Calculated properties

1. PdNiPt2Zr4 [Pm], biaxially strained by +0.8% in the (001) plane: PBEsol+DMFT calculated bandgap energy 0.00 eV
2. Ni2AgIO6 [R3], biaxially strained by +1% in the (0001) plane: HISS (remark: not the ground state) calculated bandgap energy 3.27 eV
3. ScCuAl4Ge2 [R-3m], +1.2% shear strain between [0001] and [11-20]: AM05 calculated bandgap energy 0.00 eV
4. HfPbLa2O6 [R3]: hybrid DFT (HSE06) calculated bandgap energy 4.20 eV
5. alpha-cristobalite GeO2 [P41212], +2% uniaxial strain along [100], other dimensions held: DFT (PBEsol) calculated bandgap energy 3.38 eV; vs expt.: unstrained GeO2 (rutile, P42/mnm): band gap 4.6 eV
6. Ni2MgTe3 [P6322], biaxially strained by -1.6% in the (0001) plane: HISS calculated bandgap energy 0.00 eV
7. PbSrGe2O6 [Fm-3m], uniaxially strained by +0.75% along [111]: DFT (PBEsol) calculated bandgap energy 0.00 eV
8. ZrLi2Rb2S4 [C222], C222 configuration, 50% heteroatomic pairs: DFT (PBEsol) calculated bandgap energy 2.89 eV
9. NiLi4N2 [Immm]: hybrid DFT (HSE06) (remark: not the ground state) calculated bandgap energy 2.17 eV
10. Zn2CaO3 [Immm], at 20 GPa: DFT (PBEsol) calculated bandgap energy 1.45 eV
11. Ti2CrIr2CuGa2 [P-4m2], +1.5% uniaxial strain along [100], other dimensions held: DFT (r2SCAN) calculated bandgap energy 0.00 eV
12. Ni, uniaxially strained by -0.75% along [111]: DFT (PBEsol) calculated bandgap energy 0.00 eV; vs expt.: unstrained Ni (Fm-3m): band gap 0 eV (a metal, no gap)